Calculated properties

Compound & Space group & Case & Theory & Remark & Result & experiment \\
\hline
Pb3Bi2Si3O12 & P63/m & - & r²SCAN & - & crystal density 7.46 g/cm^3; E$_{hull}$ (compound itself excluded from the hull) 12 meV atom⁻¹; E$_{coh}$ 5.16 eV atom⁻¹ & - \\
CuZnGa4S8 & P1 & - & HSE & - & bandgap calculated with the HSE06 hybrid functional 1.15 eV & - \\
beta-SrCN2 & R-3m & - & r2SCAN+rVV10 & - & crystal density 3.12 g/cm^3; E$_{hull}$ (compound itself excluded from the hull) -391 meV atom⁻¹; E$_{coh}$ 5.82 eV atom⁻¹ & - \\
V$_8$O$_9$ & P$\bar{1}$ & - & r2SCAN+U & - & maximum on-site magnetic moment 2.12 μB; volume magnetization μ$_{0M}$ 0.00 T; min(E$_{non}$-FM) − E$_{FM}$ -237.1 meV per magnetic atom & - \\
Fe$_2$Ga & I4/mcm & - & GGA-PBE & - & crystal density 7.66 g/cm^3; E$_{hull}$ (compound itself excluded from the hull) 253 meV atom⁻¹; E$_{coh}$ 4.04 eV atom⁻¹; Fermi-level density of states 0.57 per eV per atom & - \\
CsLiLu$_2$O$_4$ & R$\bar{3}$m & - & HSE & - & cell volume per atom 14.6 Å³/atom & - \\
RbSb & P2$_1$/c & - & diffusion Monte Carlo on cohesion (with LDA's fixed nodes) & - & DMC atomization energy per atom 2.26 eV atom⁻¹ & - \\
GdGaAl & Imm2 & - & r²SCAN & - & maximum on-site magnetic moment 7.33 μB; volume magnetization μ$_{0M}$ 1.45 T; magnitude of the spin polarization at the Fermi level 29 %; min(E$_{non}$-FM) − E$_{FM}$ 48 meV per magnetic atom & - \\
Lu$_3$Hf$_4$Nb$_3$O$_{20}$ & P$\bar{1}$ & - & r2SCANh & - & theoretical bandgap energy 4.99 eV & - \\
Li2LuYO4 & P21 & - & HSE & - & enthalpy of formation -2.99 eV atom⁻¹ & - \\
ZnMn$_2$Te$_4$ & I$\bar{4}$ & - & r²SCAN & - & net magnetic moment μ 1.14 μ_B/atom & - \\
Bi$_3$O$_3$SCl & P4/nmm & - & r2SCAN+rVV10 & - & net magnetic moment μ 0.00 μ_B/atom & - \\
CsCu$_2$ClF$_5$ & Cc & - & a study of an altermagnet's splitting in HSE06 (with r2SCAN's k-mesh correction) & from a coarse k-mesh & mean AM spin splitting at the HSE06 level 0.083 eV & - \\
L12 LaPb3 & Pm-3m & - & BEEF-vdW & - & crystal density 9.96 g/cm^3; Fermi-level density of states 0.80 per eV per atom & - \\
BaCuTe$_2$ & P2$_1$/c & - & r²SCAN & - & enthalpy of formation -1.01 eV atom⁻¹ & - \\
Rb3Mn2OsH9 & R-3m & - & HSE06+D3 & - & theoretical bandgap energy 2.79 eV & - \\
FeCr$_4$S$_8$ & F$\bar{4}$3m & - & r²SCAN & - & crystal density 3.62 g/cm^3; E$_{coh}$ 4.13 eV atom⁻¹; Fermi-level density of states 0.50 per eV per atom & - \\
NaCrTi$_2$O$_6$ & C2/m & - & r²SCAN & - & net magnetic moment μ 0.30 μ_B/atom & - \\
EuGa2O(BO3)2 & C2 & - & r²SCAN & the magnetic order is undecided & maximum on-site magnetic moment 6.76 μB; volume magnetization μ$_{0M}$ 0.48 T; magnitude of the spin polarization at the Fermi level 84 %; min(E$_{non}$-FM) − E$_{FM}$ 0.0 meV per magnetic atom & - \\
LiTcRu$_2$Si$_2$ & I4/mmm & - & r²SCAN & - & net magnetic moment μ 0.17 μ_B/atom & - \\
V$_3$O$_4$ & I4$_1$/amd & - & r2SCAN+U & - & enthalpy of formation -2.41 eV atom⁻¹ & - \\
rock-salt SnSb & Fm-3m & - & r2SCAN+rVV10 & - & cell volume per atom 28.5 Å³/atom & volume 28.79 Å³/atom (diffraction) \\
CsCuZn$_2$Se$_3$ & P6$_3$/mmc & - & HSE & - & theoretical direct band gap 0.31 eV; crystal density 5.26 g/cm^3; E$_{hull}$ (compound itself excluded from the hull) 115 meV atom⁻¹ & - \\
Li$_{10}$MnFeN$_4$ & P6/mmm & - & r²SCAN & the magnetic order is undecided & maximum on-site magnetic moment 3.29 μB; volume magnetization μ$_{0M}$ 0.47 T; magnitude of the spin polarization at the Fermi level 77 %; min(E$_{non}$-FM) − E$_{FM}$ 1 meV per magnetic atom & - \\
LiGaSi2O6 & Pma2 & - & r²SCAN & - & theoretical bandgap energy 5.03 eV & - \\
URuB & Pnma & spin polarization neglected & r²SCAN & - & cell volume per atom 14.5 Å³/atom & - \\
Sr$_2$FeNbO$_6$ (strontium iron niobate) & Fm$\bar{3}$m & - & HSE & - & theoretical bandgap energy 3.50 eV & band gap 2.06 eV (cubic double perovskite) \\
BaBe3Te4 & Ama2 & - & HSE & - & theoretical direct band gap 2.54 eV & - \\
Ca$_2$YRuO$_6$ & P2$_1$ & - & HSE & - & bandgap calculated with the HSE06 hybrid functional 2.76 eV & - \\
GdAu$_4$In & F$\bar{4}$3m & - & GGA-PBE & - & cell volume per atom 21.0 Å³/atom & - \\
BaGdMoO$_4$ & Cmcm & - & r2SCAN+U & - & theoretical direct band gap 2.23 eV & - \\
LuBi$_2$O$_4$Br & P4/mmm & - & r2SCANh & - & enthalpy of formation -2.14 eV atom⁻¹ & - \\